CaBiVO5 in P-1
functional: r2SCAN shifted to the HSE06 gap
n(589 nm) at 48° from the a axis: 2.12
refractive index (589 nm, 22° from c): 2.15
RI at 589 nm (vibration direction 42° from b): 2.20

ordered Rb$_2$Te$_{0.5}$S$_{0.5}$ in No. 123
functional: r2SCAN+rVV10 shifted to the HSE06 gap
ordinary refractive index at 589 nm: 1.93
index of refraction for c-polarized light (589 nm): 1.95

C$_{12}$H$_9$FN$_2$O in No. 9
functional: r2SCAN+rVV10 shifted to the HSE06 gap
refractive index (589 nm, 17° from c): 1.60
n$_b$(589 nm): 1.90
n(589 nm) at 41° from the a axis: 2.00

γ-GeTe in No. 62
functional: r2SCAN+rVV10 shifted to the HSE06 gap
n (E ∥ a, λ = 589 nm): 4.13
n$_b$(589 nm): 4.33
index of refraction for c-polarized light (589 nm): 4.82
observed: GeTe (R3m): refractive index 6 (polycrystal, 298 K, zero-frequency limit, electronic part only); GeTe (distorted rock-salt, R3m): refractive index 6 (electronic part, low-frequency (long-wavelength) limit)

NaTlAg$_2$Te$_2$ in No. 164
functional: r2SCAN shifted to the HSE06 gap + spin-orbit coupling
ordinary refractive index at 589 nm: 3.71
index of refraction for c-polarized light (589 nm): 3.46

IrWTe4 in Cm
functional: r2SCAN+rVV10 shifted to the HSE06 gap
n(589 nm) at 3° from the a axis: 3.54
n$_b$(589 nm): 4.14
n(589 nm) nearly ⊥ ab: 4.50

C$_{18}$H$_{28}$CoN$_{14}$O$_2$S$_2$ in No. 2
functional: r2SCAN+rVV10 shifted to the HSE06 gap
refractive index (589 nm, 42° from c): 1.59
n(589 nm) at 53° from the a axis: 1.64
RI at 589 nm (vibration direction 22° from b): 1.78

Ca$_2$AgO$_2$(AsO$_4$) in No. 36
functional: r2SCAN shifted to the HSE06 gap
n (E ∥ a, λ = 589 nm): 2.17
n$_b$(589 nm): 1.71
index of refraction for c-polarized light (589 nm): 2.15

SrBi$_4$Si$_3$O$_{13}$ in No. 173
functional: r2SCAN shifted to the HSE06 gap + spin-orbit coupling
ordinary refractive index at 589 nm: 2.16
index of refraction for c-polarized light (589 nm): 2.09

SrCu2TiS4 in I222
functional: r2SCAN shifted to the HSE06 gap
n (E ∥ a, λ = 589 nm): 3.11
n$_b$(589 nm): 3.19
index of refraction for c-polarized light (589 nm): 2.89

Cu2CdI4 in P-42m
functional: r2SCAN+rVV10 shifted to the HSE06 gap
ordinary refractive index at 589 nm: 2.35
index of refraction for c-polarized light (589 nm): 2.34

LaAlO$_3$ in No. 63
functional: r2SCAN shifted to the HSE06 gap
n (E ∥ a, λ = 589 nm): 1.81
n$_b$(589 nm): 1.81
index of refraction for c-polarized light (589 nm): 1.80
observed: LaAlO3 (R-3c): refractive index 2 (at 1240 nm, spectroscopic ellipsometry), refractive index 2 (single crystal, at 611 nm)

Tl$_2$SrInI$_6$ in No. 146
functional: r2SCAN+rVV10 shifted to the HSE06 gap
ordinary refractive index at 589 nm: 2.27
index of refraction for c-polarized light (589 nm): 2.35

LiAc$_3$Ti$_2$O$_9$ in No. 164
functional: r2SCAN shifted to the HSE06 gap
ordinary refractive index at 589 nm: 2.21
index of refraction for c-polarized light (589 nm): 2.20

Na2UCl6 in P42/mnm
functional: r2SCAN+U shifted to the HSE06 gap
ordinary refractive index at 589 nm: 1.70
index of refraction for c-polarized light (589 nm): 1.72

K$_3$Ba$_2$OsO$_6$ in No. 12
functional: r2SCAN shifted to the HSE06 gap
refractive index (589 nm, 5° from c): 1.98
refractive index at 589 nm nearly parallel to a*: 2.04
n$_b$(589 nm): 2.05